How well do first-principles methods describe Na5H7Se4O18 (P-1)?

Volume: calculated: r2SCAN 11.75 Å³/atom; PET-OMat-S+D3(BJ) (machine-learned potential) 11.91 Å³/atom; PBEsol 11.9 Å³/atom | measured: 11.94 Å³/atom (diffraction)